Simulation summary

Calculations on Sr₂Cr₃As₂O₂ (#119) with HSEsol yield a net magnetic moment of 0.34 μB per atom.
Calculations on Heusler MnCo₂Ge (-3% biaxial strain in the (001) plane) with PBEsol yield a net magnetic moment of 1.25 μB per atom. Measurements on unstrained MnCo2Ge (Fm-3m) find a saturation moment per atom of 1.27 μB (magnetisation measurement).
Calculations on Ba₂CuNiO₄ (#12) (-1% biaxial strain in the (001) plane) with optB88-vdW yield a net magnetic moment of 0.12 μB per atom.
With optB88-vdW, we obtain for Fe₃Ge (#225) (+2.4% uniaxial strain along [111]) a net magnetic moment of 1.30 μB per atom. As measured, unstrained Fe3Ge (Fm-3m) has a saturation moment per atom of 1.323 μB (saturation magnetisation).
With LDA, we obtain for MnFeSi₈ (#65) a net magnetic moment of 0.03 μB per atom.
With PBEsol, we obtain for Fe3Co2 (Fmmm) a net magnetic moment of 2.20 μB per atom.
Calculations on Fe₂Al (#140) with WC yield a net magnetic moment of 1.44 μB per atom.
With r2SCAN, we obtain for corundum V₂O₃ (-3% biaxial strain in the (10-10) plane) a net magnetic moment of 0.80 μB per atom.